- monoclinic titanium disulphide (C2/m, #12): GW (G0W0@r2SCAN) computed direct band gap 0.967 eV
- Ag2AlAsS4 (P1), +2.4% biaxial strain in the (001) plane, other dimensions held: hybrid DFT (HSE06) computed direct band gap 2.296 eV
- rhombohedral Sn4S6SeTe (R3m, #160): hybrid DFT (HSE06) computed direct band gap 1.013 eV
- InAl2N3 (P3m1), +2% uniaxial strain along [0001]: r2SCAN-L computed direct band gap 1.118 eV
- tetragonal In4NPAs2 (P-4m2, #115): PBE0-1/3 (remark: doubtful: the run may have ended in a false, metastable or unconverged electronic or spin state) computed direct band gap 0.653 eV
- tetragonal K3InBr4 (I4/mmm, #139), +2.4% (001) biaxial strain: r2SCAN+SOC computed direct band gap 2.804 eV
- rhombohedral Ba2AuO2F (R-3m, #166): DD-RSH-CAM computed direct band gap 5.088 eV
- SO3 (P21/c): GW (G0W0@HSE06) computed direct band gap 9.775 eV
- rhombohedral Mg2HfTiO6 (R3, #146), -0.75% strain applied along the [0001] axis: LAK computed direct band gap 4.365 eV
- In2Ga2S3Te (P3m1): HSE06+D3(BJ) computed direct band gap 1.117 eV, direction-averaged hole mass m_h (harmonic mean) 0.281 m0
- CsRbTe2 (Pmc21), +1% biaxial strain in the (001) plane: hybrid DFT (HSE06) computed direct band gap 1.892 eV
- hexagonal InGa2P3 (P63mc, #186): hybrid DFT (HSE06) computed direct band gap 1.730 eV
- cubic Na2Pt (Fm-3m, #225): hybrid DFT (HSE06) computed direct band gap 1.248 eV
- orthorhombic ScGaAlN3 (Imm2, #44): hybrid DFT (HSE06) computed direct band gap 3.368 eV
- beta-beryllium monoxide: HISS computed direct band gap 10.36 eV; vs experiment: BeO (wurtzite, P63mc): band gap = 10.6 eV
- rhombohedral ScAlN2 (R3m, #160), +3% strain applied along the [0001] axis: optB88-vdW computed direct band gap 3.147 eV
- monoclinic CsRbThSnS4 (P2/m, #10): B1WC computed direct band gap 2.457 eV
- TiO2 (C2/m), on the lattice of HfO2: MN15-L computed direct band gap 3.019 eV; vs experiment: unstrained TiO2 (anatase, I41/amd): smallest direct gap = 3.5 eV
- monoclinic YIn4GaN6 (C2/m, #12): RS-DDH computed direct band gap 0.895 eV
- tetragonal Ba2AuAlO4 (P4/mmm, #123): DFT-PBEsol computed direct band gap 1.998 eV
- rhombohedral Ba3La4S9 (R3, #146): DFT-PBEsol computed direct band gap 2.305 eV
- trigonal CdHgZn4S6 (P3m1, #156): hybrid DFT (HSE06) computed direct band gap 1.810 eV
- GaAl2BN4 (I-42m): r2SCANh computed direct band gap 4.362 eV
- trigonal GaAlSeS (P3m1, #156), -2% (0001) biaxial strain: MS0 computed direct band gap 2.954 eV
- monoclinic InAl3SbAs3 (Pm, #6): DFT (r2SCAN) computed direct band gap 1.094 eV
- orthorhombic plumbous oxide (Pnma, #62), at a pressure of 2 GPa: DD-r2SCANH+SOC computed direct band gap 2.689 eV; vs experiment: PbO (P4/nmm) at ambient pressure: smallest direct gap = 2.84 eV (300 K, optical absorption)
- Si2I (R-3m): TASK computed direct band gap 1.697 eV
- monoclinic Au2N2C2SO (Pm, #6), +3% biaxial (001) strain at constant perpendicular cell length: TPSSh computed direct band gap 3.097 eV
- monoclinic Pb2Cd2SSe3 (Pm, #6), +2.4% [001]/[010] shear strain: DFT (r2SCAN) computed direct band gap 0.874 eV
- trigonal BiTeF (P3m1, #156), -0.8% strain applied along the [11-20] axis: HSE06+D3 computed direct band gap 1.889 eV, E_strain -0.008 meV atom⁻¹, uniaxial stress (tension positive) -0.442 GPa
- tetragonal CaAl2Se4 (I-4, #82): SOGGA (remark: doubtful: it relaxed to a cell whose proportions differ from the given one's by over 8%) computed direct band gap 2.850 eV
- tetragonal Na2Ca2SbBi (P4mm, #99): HISS+SOC computed direct band gap 1.287 eV